Calculated properties

WZnBa2O6 (Fm-3m, #225) was studied in PBEsol (remark: without LO-TO splitting), where its top optical phonon equals 802 cm⁻¹. In the lab, it shows a highest zone-centre phonon of 822 cm⁻¹ (powder, Raman).
HfBa3O5 (I4/mcm, #140) was studied in vdW-DF-cx, where its computed smallest direct gap equals 2.776 eV.
An atomically thin sheet of SnO was studied in LDA, where its electron affinity equals 2.75 eV.
rhombohedral AgBiSe2 (R-3m) (+3% uniaxial strain along [0001]) was studied in LDA (remark: doubtful: the gap is so narrow that the bands may be crossed or inverted), where its computed band gap equals 0.14 eV. In the lab, unstrained AgBiSe2 (P-3m1) shows a band gap of 0.6 eV (at an unstated temperature).
Within LDA, TlInS2-III (P63/mmc, #194) is found to have a computed smallest direct gap of 1.044 eV. As measured, TlInS2 (layered, C2/c) has a smallest direct gap of 2.58 eV (10 K, absorption and reflection spectroscopy).
Within PBE+D3(BJ), ReMoS2Se2 (P-6m2, #187) (-0.5% [1-100] uniaxial strain) is found to have a mean transverse strain of 0.110 %.
Within MACE-MPA-0+D3(BJ) (machine-learned potential), Zn2PCl (P3m1, #156) (under biaxial strain of -3.6% in the (0001) plane) is found to have an energy relative to the unstrained cell of 27.96 meV/atom and a mean in-plane stress, positive in tension of -5.861 GPa.
An atomically thin sheet of Al2SeS was studied in PBE+D3, where its ionization potential equals 6.02 eV.
Within AM05, ZrTi3Nb2N6 (P4/mmm) is found to have a density of states within about 0.4 eV of the Fermi level of 0.440 states/eV per atom.
GaMo6Sb (Pm-3, #200) was studied in PBE, where its density of states within about 0.2 eV of the Fermi level equals 0.514 states/eV per atom.
HfSnO4 (Cmmm) (-1% uniaxial strain along [010]) was studied in PBE, where its lowest optical phonon at the zone centre (negative if imaginary) equals 114.9 cm⁻¹.
Within r2SCAN, PbSnSTe (Pmmn) is found to have a volume of 29.5 Å³ per atom.
Within mBJ, TaPb2ScO6 (Pmm2, #25) (-3% [100] uniaxial strain) is found to have a mean electron mass of 0.40 electron masses.
Within MACE-MPA-0 (machine-learned potential), Zn2SnGeO6 (R3) is found to have an elastic constant C44 of 75.62 GPa.
Within PBEsol, γ-Si3N4 (Fd-3m) is found to have an energy relative to the P31c structure of 77.41 meV/atom.
Al3P2As (P-3m1, #164) (+3% (0001) biaxial strain, out-of-plane dimension fixed) was studied in GFN1-xTB (tight binding), where its energy relative to the unstrained cell equals 17.79 meV/atom and its mean in-plane stress, positive in tension equals 5.086 GPa.
ZrHfPb2S6 (Pmm2, #25) was studied in PBE, where its energy of formation equals -1.02 eV per atom.
TaZrN2 (P-6m2, #187) (-2.25% strain along [11-20], no Poisson relaxation) was studied in PBE (remark: without LO-TO splitting), where its top optical phonon equals 655 cm⁻¹.
Na3Ag3O2I2 (P-4m2) was studied in MACE-MPA-0 (machine-learned potential), where its elastic constant C44 equals 18.33 GPa.
Al2W3Ti3C4 (P3m1, #156) was studied in PBE, where its energy of formation equals -0.43 eV per atom.
Within r2SCAN, ThAu (Cmcm) is found to have a volume of 26.1 Å³ per atom.
Within PBEsol, rutile SnO2 (P42/mnm) is found to have a computed band gap of 0.92 eV. Measurements on it find a band gap of 3.5 eV (rutile).
TiSe2O6 (P21/c) was studied in PBE, where its shortest distance from Ti to its first shell of neighbours equals 1.943 Å and its longest distance from Ti to its first shell of neighbours equals 1.984 Å.
Na4AsBr (I4/mmm, #139) was studied in PBE, where its computed band gap equals 0.00 eV.
AlBNAs (P-6m2, #187) was studied in r2SCAN+D3(BJ), where its computed smallest direct gap equals 0.845 eV.
In2Al2As3Bi (Pm, #6) was studied in PBEsol, where its bulk modulus equals 55 GPa.
Within SevenNet-0 (machine-learned potential), Al4NiPtIr2 (Pm, #6) is found to have a lowest optical phonon at the zone centre (negative if imaginary) of 68.40 cm⁻¹.
Hf2Ru5N7 (C2/m) was studied in PBE, where its lattice constant a equals 9.520 Å, its lattice constant b equals 3.208 Å, its lattice constant c equals 9.549 Å, its density equals 11.02 g/cm³, its mean distance to the nearest neighbour equals 2.120 Å and its β of the conventional cell equals 96.83 °.
Be2HgCdS4 (P3m1, #156) (-0.75% [0001] uniaxial strain) was studied in PBEsol (remark: without LO-TO splitting), where its top optical phonon equals 618 cm⁻¹.
CdPb2I6 (P3m1, #156) was studied in PBEsol (remark: doubtful: it includes the strain energy of another functional's geometry), where its energy of formation equals -0.80 eV per atom.
WTa (Cmmm, #65) (-3.6% (100) biaxial strain, out-of-plane dimension fixed) was studied in PBE, where its density of states within about 0.2 eV of the Fermi level equals 0.625 states/eV per atom, its mean Fermi velocity equals 7.297 10⁵ m/s, its energy relative to the unstrained cell equals 82.00 meV/atom and its mean in-plane stress, positive in tension equals -23.77 GPa.
Within r2SCAN, Al2Fe6C (P4/mmm, #123) is found to have a net moment of 1.32 μB per atom.